At the r²SCAN+rVV10 level, ZnS2 (Pa-3) shows a ΔEf of -0.5 eV atom⁻¹.
As measured, YbPO4 (I41/amd) has a formation enthalpy of -1937 kJ/mol (powder, 298 K, oxide-melt drop solution calorimetry). According to r²SCANh, YbPO4 (I41/amd) has a ΔEf of -3.2 eV atom⁻¹.
Experiment gives CaMoO4 (I41/a) a formation enthalpy of -372.3 kcal/mol (298 K). According to DFT (PBE), powellite (calcium molybdate) has a ΔEf of -2.6 eV atom⁻¹.
According to revPBE, L12 IrMn3 (Pm-3m, cubic) has a ΔEf of -0.2 eV atom⁻¹.